Computed values

In4AlP4Bi (Imm2) | r2SCAN (remark: without LO-TO splitting) | highest-frequency Γ mode without LO–TO splitting: 388 cm^-1
intermetallic Ta$_2$CoAl$_3$ (R-3m), pressure: 7.5 GPa | r2SCAN | calculated band gap: 0.00 eV
Mg$_5$STe$_4$ (Imm2) | PET-OMAD-S (machine-learned potential) | frequency of the lowest Γ-point optical mode (negative values denote imaginary frequencies): 36.76 cm^-1
Au$_2$ZnGeTe$_4$ (I-4) | BEEF-vdW | volume per atom: 31.8 Å3/atom
MgZnSeS (Pna2$_1$) | r2SCAN | volume per atom: 22.8 Å3/atom
intermetallic Au$_5$Sn (R32), pressure: 20 GPa | vdW-DF-cx | volume per atom: 16.4 Å3/atom; vs experimental value: Au5Sn (R32) at ambient pressure: volume 17.88 Å³/atom (diffraction)
silver titanium indium oxide Ag$_2$TiInO$_4$ (C2/m) | MACE-MPA-0 (machine-learned potential) (remark: not the ground state) | Debye temperature Θ$_D$ from the average sound velocity: 278.1 K
CsScGeBr3Cl3 (P1) | PBEsol | formation energy per atom: -1.65 eV/atom